[PBE] rhodochrosite (MnCO3) [R-3c], -2% biaxial strain in the (0001) plane: atomic volume = 10.3 Å^3/atom; vs lab value: unstrained MnCO3 (R-3c): volume = 10.29 Å³/atom (295 K, diffraction)
[GFN1-xTB (tight binding)] Ti3NbN4 [I4/mmm], -0.5% biaxial strain in the (110) plane: atomic volume = 8.5 Å^3/atom
[r²SCAN] ordered Ta0.5Nb0.5Mo2P3 [#8]: atomic volume = 14.9 Å^3/atom
[MACE-MPA-0 (machine-learned potential)] Pd1 Si4 Ti1 Zr2 [#6], +3% axial strain in the [001] direction: atomic volume = 16.2 Å^3/atom
[SevenNet-l3i5 (machine-learned potential)] ordered GaP0.75As0.25 [#25]: atomic volume = 21.4 Å^3/atom
[PET-OMat-S (machine-learned potential)] Pd2 Pt1 Si4 Ti1 [#6], 10 GPa: atomic volume = 14.3 Å^3/atom
[PET-OMat-S (machine-learned potential)] WS3 (tungsten trisulfide) [#127] (remark: doubtful: it relaxed to a cell whose proportions differ from the given one's by over 8%): atomic volume = 40.2 Å^3/atom
[PET-OMat-S (machine-learned potential)] Be1 Se1 Te1 Zn1 [#156], (0001) in-plane biaxial strain of -0.75%: atomic volume = 22.9 Å^3/atom
[r²SCAN] half-Heusler GdPtSb: atomic volume = 24.3 Å^3/atom
[PBE+D3(BJ)] Nb1 S1 Se1 [#156], (0001) in-plane biaxial strain of +1.6%: atomic volume = 19.7 Å^3/atom
[PET-OMat-S (machine-learned potential)] Ga1 Li2 [#63], (010) in-plane biaxial strain of +1%: atomic volume = 15.7 Å^3/atom; vs lab value: unstrained Ga1 Li2 (Cmcm): volume = 15.83 Å³/atom (diffraction)
[PBE+D3] Bi2 Te1 [#164], (0001) in-plane biaxial strain of +1.5%: atomic volume = 34.5 Å^3/atom
[PBE] Cd5 Hg1 S3 Se3 [#8], (001) in-plane biaxial strain of +2%: atomic volume = 28.9 Å^3/atom
[PBE+D3(BJ)] ordered Mo0.5W0.5SSe [#187], (0001) in-plane biaxial strain of +0.75%: atomic volume = 18.8 Å^3/atom
[PET-OMAD-S (machine-learned potential)] In5P3As2 [Cm], -1.5% uniaxial strain along [001]: atomic volume = 26.3 Å^3/atom
[LAK] Hf2SnSiO8 [I-4m2], +3% biaxial strain in the (001) plane: atomic volume = 12.5 Å^3/atom
[MACE-MPA-0 (machine-learned potential)] FePd (iron palladium) [#166], (0001) in-plane biaxial strain of -2%: atomic volume = 13.7 Å^3/atom
[LDA] Ni3 Ru1 Sn4 [#146]: atomic volume = 15.6 Å^3/atom
[PBEsol] B1 Cl2 K1 O3 Zn2 [#155], (0001) in-plane biaxial strain of -0.8%: atomic volume = 20.2 Å^3/atom
[PBE+D3(BJ)] ordered ZnS0.4Se0.6 [#119]: atomic volume = 21.3 Å^3/atom
[PBEsol] H2 K1 O3 P1 Te1 [#8], +2.4% axial strain in the [010] direction: atomic volume = 16.4 Å^3/atom
[PBE] ordered Al1.5Ga0.5O3 [#146]: atomic volume = 9.0 Å^3/atom
[PET-MAD-S 1.6 (machine-learned potential)] Al3 As1 N2 [#156]: atomic volume = 13.6 Å^3/atom
[PBEsol] perovskite lutetium chromite, (001) in-plane biaxial strain of +3% (remark: not the ground state): atomic volume = 10.8 Å^3/atom
[PET-OMAD-S (machine-learned potential)] ordered Cd0.5Zn0.5S0.25Te0.75 [#8]: atomic volume = 28.5 Å^3/atom
[PBE] Fe2 Ni5 Pt1 [#47]: atomic volume = 11.8 Å^3/atom
[PBE] Ge2 Se1 Sn1 Te2 [#44]: atomic volume = 28.4 Å^3/atom
[SevenNet-l3i5 (machine-learned potential)] Al3 C6 Zr4 [#194]: atomic volume = 12.5 Å^3/atom
[PBEsol] Br4 Fe1 Na1 [#123]: atomic volume = 33.2 Å^3/atom
[PET-MAD-S 1.6 (machine-learned potential)] ordered Ga0.5ScAl0.5BN3 [#8], +2% axial strain in the [100] direction: atomic volume = 10.4 Å^3/atom
[r²SCAN] Ta [Im-3m]: atomic volume = 18.1 Å^3/atom; vs lab value: volume = 18.01 Å³/atom (diffraction)
[MACE-MPA-0+D3(BJ) (machine-learned potential)] HgZnS2 [Cm], +3% uniaxial strain along [010]: atomic volume = 22.7 Å^3/atom